Simulation summary

Within BLYP, Al1 Ba2 Pb1 S6 (P4/mmm, no. 123) is found to have a density of states within about 0.2 eV of the Fermi level of 0.811 states/eV per atom.

K1 Li4 Rb3 Te4 (P1̄, no. 2) was studied in evGW0@r²SCAN, where its computed band gap equals 3.88 eV.

Within DFT-r2SCAN, TaNi7 (C2/m) (no spin) is found to have a density of states within about 0.4 eV of the Fermi level of 1.340 states/eV per atom and an energy relative to the ferromagnetic start of 12.63 meV per Ni atom.

Within AM05, Ag4 Sr1 (I4/mmm, no. 139) (-0.8% biaxial strain in the (100) plane) is found to have a density of states within about 0.2 eV of the Fermi level of 0.345 states/eV per atom, an energy relative to the unstrained cell of 0.218 meV/atom and a mean in-plane stress, positive in tension of -0.266 GPa.

Fe1 Mn1 Ni3 Pd2 Pt1 (Pm, no. 6) (at 6 GPa) was studied in PBEsol+DMFT, where its largest lasting moment of a d shell in the paramagnet equals 3.592 μB and its largest instantaneous moment of a d shell equals 3.739 μB.

Be2AlGaSi2N6 (P1) was studied in DFT-PBEsol, where its formation energy equals -1.23 eV/atom.

Within DFT-PBEsol, Co1 Cu1 Ni1 (P3m1, no. 156) is found to have a volume of 10.7 Å³/atom.

Within DFT-PBEsol, K3 Li2 Nb5 O15 (P4/mbm, no. 127) (+3% biaxial strain in the (110) plane) is found to have a hole mass (harmonic mean over directions) of 1.998 m_e, an energy relative to the unstrained cell of 25.24 meV/atom and a mean in-plane stress, positive in tension of 10.09 GPa.

Within DFT-HSE06, Al2 Ba1 Hf1 O6 (P2₁/c, no. 14) (at 2.5 GPa) is found to have a computed smallest direct gap of 5.544 eV.

Within DFT-r2SCAN, Al3 Ir2 Mn1 (P4/mmm, no. 123) (-3.6% biaxial strain in the (110) plane) (remark: doubtful) is found to have an energy relative to the unstrained cell of 39.92 meV/atom and a mean in-plane stress, positive in tension of -13.47 GPa.

C1 Pb1 Yb3 (Pm3̄m, no. 221) was studied in DFT (LDA), where its density of states within about 0.2 eV of the Fermi level equals 4.018 states/eV per atom.

Ag3 As1 O4 (P4̄3n, no. 218) (-1% biaxial strain in the (001) plane) was studied in DFT-r2SCAN, where its volume equals 14.4 Å³/atom. When unstrained Ag3 As1 O4 (P-43n) is measured, the volume is 14.31 Å³/atom (diffraction).